C15 NbCo₂ (space group Fd3̄m)
functional: MS2
formation energy from the elements: -0.11 eV atom⁻¹
expt.: formation enthalpy = -13.7 kcal/mol (298 K)

Hf₂InC MAX phase
functional: MS2
formation energy from the elements: -0.73 eV atom⁻¹

Ca2N (space group R-3m)
functional: optB86b-vdW
formation energy from the elements: -0.91 eV atom⁻¹

Ni₂NbSn (space group Fm3̄m)
functional: vdW-DF2
formation energy from the elements: -0.05 eV atom⁻¹

cementite (Fe3C) (space group Pnma)
functional: DFT-r2SCAN
formation energy from the elements: 0.16 eV atom⁻¹
expt.: formation enthalpy = 5 kcal/mol (298 K)

RbTiO(PO4) (space group Pna21)
functional: DFT-r2SCAN
formation energy from the elements: -2.85 eV atom⁻¹

rock-salt TiN
functional: optB88-vdW
formation energy from the elements: -1.95 eV atom⁻¹
expt.: formation enthalpy = -338 kJ/mol (cubic, 298 K)

2H-MoSe₂
functional: RPBE
remark: it relaxed far from the starting structure
formation energy from the elements: -0.62 eV atom⁻¹
expt.: formation enthalpy = -234.4 kJ/mol (298 K, fluorine combustion calorimetry)

scheelite-type SrWO₄
functional: BEEF-vdW, with its ensemble's spread
formation energy from the elements: -2.75 eV atom⁻¹
expt.: formation enthalpy = -1639 kJ/mol (298 K, Barin's thermochemical tables)

sphalerite-type CdTe
functional: revTPSS
formation energy from the elements: -0.36 eV atom⁻¹
expt.: formation enthalpy = -92.5 kJ/mol (single crystal, 298 K)

K₃NaSn₃Se₈ (space group P4/nbm)
functional: BLYP
formation energy from the elements: -0.80 eV atom⁻¹

TlBiS₂ (space group R3̄m)
functional: DFT-PBEsol
formation energy from the elements: -0.42 eV atom⁻¹

MnNb2O6 (space group Pbcn)
functional: r²SCAN+U
formation energy from the elements: -2.86 eV atom⁻¹

layered LiCoO₂
functional: HSE06+D3
formation energy from the elements: -1.79 eV atom⁻¹
expt.: formation enthalpy = -679.6 kJ/mol, or -1.761 eV/atom (powder, 300 K)

cubic ZrW₂O₈ (space group P2₁3)
functional: PBE0
formation energy from the elements: -2.52 eV atom⁻¹

Mo₅Ge₃ (space group P6₃/mcm)
functional: revPBE
formation energy from the elements: 0.01 eV atom⁻¹

Heusler LiPd₂Ge (space group Fm3̄m)
functional: SCAN
formation energy from the elements: -0.65 eV atom⁻¹

Ba4Ga4SnSe12 (space group P-421c)
functional: optB88-vdW
formation energy from the elements: -1.23 eV atom⁻¹

ScOs₂ (space group P6₃/mmc)
functional: r²SCAN0
formation energy from the elements: -0.43 eV atom⁻¹

HoIr2 (space group Fd-3m)
functional: optB86b-vdW
formation energy from the elements: -0.84 eV atom⁻¹

La2MgTiO6 (space group P21/c)
functional: optB88-vdW
formation energy from the elements: -3.58 eV atom⁻¹

hexagonal Laves phase YOs₂
functional: DFT-HSE06
formation energy from the elements: -0.28 eV atom⁻¹
expt.: formation enthalpy = -74.4 kJ/mol, or -0.257 eV/atom (powder, direct synthesis calorimetry at 1473 K)

calciotantite (CaTa₄O₁₁)
functional: DFT-HSE06
formation energy from the elements: -3.05 eV atom⁻¹

anti-La2O3-type Mg₃Sb₂
functional: PET-MAD (a learned potential that was trained on r²SCAN), at its own relaxed structure and not DFT's
formation energy from the elements: -0.50 eV atom⁻¹
expt.: formation enthalpy = -68.1 kcal/mol

spinel LiTi₂O₄
functional: optB88-vdW
formation energy from the elements: -3.13 eV atom⁻¹